Simulation summary

At the r2SCAN+rVV10 level, the Ba<sub>3</sub>O<sub>6</sub>Sc<sub>2</sub> (101) surface (I4/mmm) (thickness t = 12.1 Å) shows a calculated smallest direct gap of 2.827 eV.
According to HSE06@PBE, the silicon(IV) oxide (100) surface (P2<sub>1</sub>) (thickness t = 8.7 Å) has a calculated smallest direct gap of 7.178 eV. As measured, bulk SiO2 (P42/mnm) has an optical gap of 8.75 eV (single crystal, 290 K, optical absorption threshold).